According to PBEsol, LiAu5 intermetallic [F-43m, cubic] has a V/N of 18.4 Å^3/atom. When K4ZnAs2 (R-3m) is measured, the volume is 36.67 Å³/atom (293 K, diffraction). At the LDA level, the potassium zinc arsenide K4ZnAs2 [R-3m, rhombohedral] shows a V/N of 33.6 Å^3/atom. When OsB2 (Pmmn) is measured, the volume is 9.18 Å³/atom (diffraction). At the PET-OMAD-S (machine-learned potential) level, orthorhombic osmium diboride [Pmmn, orthorhombic] shows a V/N of 9.0 Å^3/atom. According to PET-OMat-S (machine-learned potential), Hf2CuAl intermetallic [P4/mmm, tetragonal] has a V/N of 17.7 Å^3/atom. According to PBEsol, ordered Ga0.5Al0.5Sb [P-4m2, tetragonal] has a V/N of 29.0 Å^3/atom. Experiment gives PtZn (P4/mmm) a volume of 14.40 Å³/atom (diffraction). At the PBEsol level, L10 PtZn [P4/mmm] shows a V/N of 14.0 Å^3/atom. According to PBE, TiCuAl intermetallic [P3m1, trigonal] has a V/N of 15.0 Å^3/atom. In experiments on ZnSe (F-43m), the volume is 22.55 Å³/atom (diffraction). At the rSCAN level, zinc selenide shows a V/N of 22.6 Å^3/atom. Experimentally, Nb (Im-3m) has a volume of 17.98 Å³/atom (diffraction). At the PBEsol level, niobium shows a V/N of 17.4 Å^3/atom. At the BLYP level, NiCuAl2 intermetallic [P4/mmm, tetragonal] shows a V/N of 13.2 Å^3/atom. In experiments on TaC (Fm-3m), the volume is 11.04 Å³/atom (diffraction). According to AM05, rock-salt tantalum carbide [Fm-3m, cubic] has a V/N of 10.9 Å^3/atom. Experiment gives BPO4 (I-4) at ambient pressure a volume of 10.38 Å³/atom (diffraction). According to rVV10, cristobalite-type boron phosphate (at 16 GPa) has a V/N of 8.8 Å^3/atom. At the PBE+D3 level, 2H-tin disulfide [P-3m1, trigonal] (-0.5% biaxial strain in the (0001) plane) shows a V/N of 23.2 Å^3/atom. According to LDA, W3Ru intermetallic [Pm-3m, cubic] has a V/N of 14.9 Å^3/atom. At the PBEsol level, the yttrium aluminum nitride YAlN2 [P3m1, trigonal] (+3% biaxial strain in the (0001) plane) shows a V/N of 14.4 Å^3/atom. In experiments on Ta (Im-3m), the volume is 18.06 Å³/atom (diffraction). At the PBE level, Ta [Im-3m] shows a V/N of 18.3 Å^3/atom. In experiments on CdSe (P63mc) at ambient pressure, the volume is 28.05 Å³/atom (diffraction). According to AM05, wurtzite cadmium selenide [P6_3mc, hexagonal] (at 0.5 GPa) has a V/N of 28.1 Å^3/atom. Experimentally, La (Fm-3m) has a volume of 37.13 Å³/atom (diffraction). At the LDA level, fcc La [Fm-3m] shows a V/N of 32.4 Å^3/atom. Experiment gives CoGa (Pm-3m) a volume of 11.92 Å³/atom (diffraction). At the PBEsol level, B2 CoGa shows a V/N of 11.5 Å^3/atom. At the PBEsol level, CHfNTi [P3m1, trigonal] shows a V/N of 10.8 Å^3/atom. Experimentally, unstrained Pt (Fm-3m) has a volume of 15.08 Å³/atom (diffraction). According to PBEsol, Pt [Fm-3m] (+2.4% biaxial strain in the (001) plane) has a V/N of 15.2 Å^3/atom. As measured, AuGa2 (Fm-3m) has a volume of 18.57 Å³/atom (diffraction). At the PBE level, AuGa2 intermetallic [Fm-3m, cubic] shows a V/N of 19.8 Å^3/atom. According to PBEsol, the scandium indium nitride Sc2InN3 [I4/mmm, tetragonal] (+1.2% uniaxial strain along [001]) has a V/N of 11.7 Å^3/atom. Experimentally, H2MgO2 (P-3m1) has a volume of 8.20 Å³/atom (diffraction). At the LDA level, brucite H2MgO2 [P-3m1, trigonal] shows a V/N of 7.4 Å^3/atom.